Simulation summary

## silver chromium diselenide (R3m)
DFT-PBE results
volume per atom: 21 Å3/atom
measured: volume = 20.74 Å³/atom (300 K, diffraction)

## manganese telluride (P6_3/mmc)
SevenNet-0 (machine-learned potential) results
volume per atom: 24 Å3/atom
measured: MnTe (Fm-3m): volume = 26.73 Å³/atom (diffraction)

## intermetallic CoAg (R-3m), [0001] axis strained uniaxially by +1.5%
EAM (force field) results
volume per atom: 14 Å3/atom

## indium silver oxide (In3Ag5O4) (C2/m)
DFT-PBEsol results
remark: doubtful: it relaxed to a cell whose proportions differ from the given one's by over 8%
volume per atom: 19 Å3/atom